Calculated properties

BaCuAs [P-6m2] | DFT-LDA | calculated band gap E_g: 0.00 eV
In3GaP4 [Pm] | HSE | calculated band gap E_g: 1.47 eV [measured: In0.75Ga0.25P (P63mc): band gap = 1.6 eV (nanostructure, 10 K, photoluminescence assigned to band-to-band emission)]